Computed values

NbMo3S6Se2 [P3m1] was studied in DFT (LDA), where its volume per atom equals 18 Å3/atom.
Within DFT-PBEsol, TaNb4N5 [Amm2] (+1.6% biaxial strain in the (001) plane, other dimensions held) is found to have a density of electronic states g(E) within roughly 0.2 eV on either side of the Fermi level of 0.098 states/eV per atom, an energy relative to the unstrained structure of 13.57 meV/atom and a direction-averaged in-plane stress σ_ip (positive for tension) of 12.78 GPa.
Within PET-MAD-S 1.6 (machine-learned potential), SnS [P63/mmc] is found to have a ΔE (vs. Cmcm phase) of 126.6 meV/atom.
Within HSE06@PBE, NbNO [I41md] (+1.5% biaxial strain in the (001) plane) is found to have a calculated energy band gap of 2.4 eV. In experiments on NbNO (P21/c), the band gap is 2.1 eV (film).